DFT results

## SnGeSi14 (P-42m)
HSE06@PBE results
calculated smallest direct gap: 0.873 eV

## orthorhombic As3N5 (Imm2), -2.4% biaxial strain in the (100) plane
PBEsol+D3(BJ) results
calculated smallest direct gap: 1.481 eV

## rhombohedral double perovskite Ba2BiTaO6
WC results
calculated smallest direct gap: 2.575 eV
expt.: Ba2BiTaO6 (R-3): band gap = 3.2 eV (film, 40 nm, optical absorption)

## beta-HGaO2 (Pmn21)
HSE06@PBE results
calculated smallest direct gap: 5.088 eV
expt.: HGaO2 (Pnma): band gap = 5.27 eV (film)